Computed values

## nickel copper aluminum germanide (Ni₁₂Cu₂Al₁₃Ge₂) (#83)
r2SCAN results
volumetric mass density: 6.23 g/cm^3
formation energy with respect to competing phases: 60 meV/atom
cohesive energy of the solid: 4.59 eV atom⁻¹
D(E_F): 0.29 per eV per atom

## lithium calcium arsenide (Li₄CaAs₂) (#166), (0001) surface
r²SCAN+rVV10 results
IP: 3.24 eV

## Lu2NiSn6 (Cmmm), (131) surface, no spin
r2SCAN results
work function: 4.13 eV

## magnesium telluride (MgTe₂) (#61)
r²SCAN+rVV10 results
average volume per atom: 29.6 A^3/atom
expt.: MgTe2 (Pa-3): volume = 28.89 Å³/atom (diffraction)

## NiCrO4 (Cmcm)
r²SCAN+U+rVV10 results
largest atomic magnetic moment: 1.66 μ_B
magnetization: 0.00 T
energy change from FM to the most stable non-FM ordering: -7 meV per magnetic atom

## Na₂B₅C₂N₃ (#15)
HSE06 results
computed minimum direct band gap: 2.64 eV

## LaMo₆Se₄S₄ (#1)
r2SCAN results
volumetric mass density: 6.38 g/cm^3
formation energy with respect to competing phases: 6 meV/atom
cohesive energy of the solid: 4.99 eV atom⁻¹
D(E_F): 0.52 per eV per atom

## magnesium gallium arsenide (Mg₃Ga₈As₁₀) (#156)
r2SCAN results
average volume per atom: 23.0 A^3/atom

## NiCuBi2 (P-3m1), (02-21) surface, no spin
r2SCAN results
surface energy σ: 0.71 J/m2

## titanium tantalum carbide (Ti₄TaC₅) (#87), slab: large
RPBE results
DFT (RPBE) adsorption energy for H*: -0.15 eV

## La₂FePd₆ intermetallic (#225), (3 1 1) surface
r2SCAN results
surface energy σ: 1.37 J/m2

## Sm₃Sc(HO₂)(SeO₄)₄(OH)₃·4H₂O (#1)
r²SCAN+rVV10 results
volumetric mass density: 4.20 g/cm^3
formation energy with respect to competing phases: 28 meV/atom

## Li₃IrPd₄Cd₄In₄ (#123)
r²SCAN+rVV10 results
volumetric mass density: 9.53 g/cm^3
formation energy with respect to competing phases: 12 meV/atom
cohesive energy of the solid: 3.33 eV atom⁻¹
D(E_F): 0.32 per eV per atom

## magnesium rhodium antimonide (Mg₂RhSb) (#216)
r2SCAN results
volumetric mass density: 6.36 g/cm^3
formation energy with respect to competing phases: 291 meV/atom
cohesive energy of the solid: 3.13 eV atom⁻¹
D(E_F): 0.20 per eV per atom

## silver iridium oxide (Ag₄Ir₆O₁₉) (#197)
r2SCAN results
remark: the magnetic order is undecided
largest atomic magnetic moment: 0.25 μ_B
magnetization: 0.00 T
abs(P(E_F)): 18 %
energy change from FM to the most stable non-FM ordering: -9 meV per magnetic atom

## YGa3 (P63/mmc)
r2SCAN results
volumetric mass density: 6.45 g/cm^3
formation energy with respect to competing phases: 8 meV/atom
cohesive energy of the solid: 3.74 eV atom⁻¹
D(E_F): 0.25 per eV per atom